Calculated properties

crystal, symmetry, system, experiment, functional, remark, result
Ba3SrNb2O9, P-3m1, -1% uniaxial strain along [0001], -, GLLB-SC, -, theoretical minimum direct band gap 5.629 eV
EuNiPdAl9, P-6m2, -, -, SevenNet-l3i5 (machine-learned potential), -, Hill shear modulus 24.17 GPa; VRH-averaged elastic modulus E 66.16 GPa; C11 125.5 GPa; C12 84.08 GPa; C13 63.00 GPa; C33 98.91 GPa
InAlBN3, P3m1, -, -, DFT-PBEsol, doubtful: the cell is unstable against strain in DFT, C11 92.67 GPa; C12 307.5 GPa; C13 109.2 GPa; C33 513.9 GPa; C44 60.99 GPa
PbSi3Ge4, P3m1, (0001)-plane biaxial strain: -4.5%, -, DFT-PBEsol, -, theoretical band gap Eg 0.00 eV
zinc-blende AlAs, F-43m, -, bulk modulus 77 GPa (zincblende), MACE-MPA-0 (machine-learned potential), -, bulk modulus 86 GPa
Ce, Cmcm, -, -, SCAN, doubtful: it includes the strain energy of another functional's geometry, energy relative to fcc 48.97 meV/atom
MgZn2S3, P3m1, -, -, DFT-PBEsol, -, low-frequency dielectric constant 8.3
Tl2InCl3, Cmmm, -, -, DFT-PBEsol, -, crystallographic density Dx 6.587 g/cm^3; average distance from each atom to its closest neighbor 3.243 Å; cell length a 5.313 Å; b-axis lattice constant 15.93 Å; length of lattice vector c 3.752 Å; mean distance between the chlorine site and the 8 closest atoms 3.252 Å
InGaZnO4, R3m, -, "InGaZnO4 (R-3m): band gap 3.27 eV (powder, optical gap)", DFT-PBE, -, theoretical band gap Eg 1.31 eV
Ag5NiSn2, Pmm2, uniaxial [100] strain of +1%, -, DFT (LDA), doubtful, strain energy 0.686 meV/atom
Pb6CdSe7, R-3m, -, -, MACE-MPA-0 (machine-learned potential), -, volume 29.1 Å3/atom
C15 ScAl2, -, (001)-plane biaxial strain: +1.5%, -, DFT (LDA), -, density of states within about 0.2 eV of the Fermi energy 0.624 states/eV per atom; strain energy 5.306 meV/atom; mean in-plane normal stress in the tension-positive convention 3.248 GPa
Hf2TiVO8, Cm, -, -, MACE-MPA-0+D3(BJ) (machine-learned potential), -, volume 13.4 Å3/atom
LaTiNSe2, I2_12_12_1, -, -, MACE-MPA-0 (machine-learned potential), without LO-TO splitting, highest phonon wavenumber at q = 0 (without LO–TO splitting) 627 1/cm
GeSi3, P-4m2, (100)-plane biaxial strain: +1%, -, Tersoff (force field), -, wavenumber of the lowest-lying optical phonon at the Brillouin zone centre (negative if imaginary) 208.9 1/cm
rutile-type ZrO2, -, (001)-plane biaxial strain: -0.5%, -, DFT-PBEsol, -, (001) out-of-plane strain 0.334 %
WMoO6, P4/n, -, -, DFT-PBE, without LO-TO splitting, highest phonon wavenumber at q = 0 (without LO–TO splitting) 1013 1/cm
Ca2CdSb, Amm2, using the Ca2GaSb cell parameters, -, DFT-PBE, -, theoretical band gap Eg 0.00 eV
Cs2NiF6, Fm-3m, -, -, revPBE, -, theoretical band gap Eg 1.57 eV
Na5Cl3I2, C2/m, (001)-plane biaxial strain: +0.5%, -, DFT-PBE, -, cell length a 14.17 Å; b-axis lattice constant 4.305 Å; length of lattice vector c 10.53 Å; crystallographic density Dx 2.825 g/cm^3; average distance from each atom to its closest neighbor 2.899 Å; shortest Na nearest-neighbour distance 2.787 Å
Ag4Cu3Al, Pmm2, +3% biaxial strain in the (100) plane, -, DFT-PBEsol, -, density of states within about 0.2 eV of the Fermi energy 0.329 states/eV per atom; strain energy 13.77 meV/atom; mean in-plane normal stress in the tension-positive convention 5.096 GPa
Ga2AlAs3, P3m1, -1.2% biaxial strain in the (0001) plane, -, DFT-PBEsol, -, conduction-band effective mass 0.06 m_e
Sn3SiC4, Amm2, ordered Imm2 structure, -, vdW-DF-cx, doubtful: it includes the strain energy of another functional's geometry, formation energy per atom 0.65 eV per atom
InGaPAs, P3m1, -, -, optB88-vdW, -, wavenumber of the lowest-lying optical phonon at the Brillouin zone centre (negative if imaginary) 52.61 1/cm
ZrSnSSe3, P3m1, (0001)-plane biaxial strain: +2%, -, PBE+D3(BJ), -, strain energy 7.792 meV/atom; mean in-plane normal stress in the tension-positive convention 2.499 GPa
cubic BaTiO3, -, -, "Young's modulus 120 GPa (cubic, ceramic, above Tc), C11 214 GPa (cubic), C12 140 GPa (cubic), C44 119 GPa (cubic); BaTiO3 (tetragonal, P4mm): shear modulus 67 GPa (293 K, polycrystal average from single-crystal data)", DFT-PBE, -, Hill shear modulus 106.2 GPa; VRH-averaged elastic modulus E 262.0 GPa; C11 282.1 GPa; C12 105.1 GPa; C44 119.9 GPa
LiMnPO4, I-4, -, "LiMnPO4 (lithiophilite, Pnma): density 3.5 g/cm³", DFT-PBEsol, -, crystallographic density Dx 2.999 g/cm^3; average distance from each atom to its closest neighbor 1.684 Å; cell length a 4.829 Å; length of lattice vector c 7.448 Å; smallest separation between any manganese atom and another atom 2.038 Å
Sc2Ge2Se2S3, P3m1, -, -, PBEsol0, -, theoretical band gap Eg 1.95 eV
TiZrO4, Cmmm, -, TiZrO4 (Pbcn): formation enthalpy -2024.1 kJ/mol (298 K), DFT-PBEsol, -, formation energy per atom -3.28 eV per atom
beta-Si3N4, P63/m, started as P63, -, vdW-DF-cx, doubtful: it includes the strain energy of another functional's geometry, relative energy vs. the P31c polymorph -3.37 meV/atom
LaAlSe3, I-4m2, -, -, DFT-PBEsol, -, wavenumber of the lowest-lying optical phonon at the Brillouin zone centre (negative if imaginary) 16.39 1/cm
ScB2Sb3, P-6m2, -, -, PBE+D3(BJ), -, formation energy per atom 0.46 eV per atom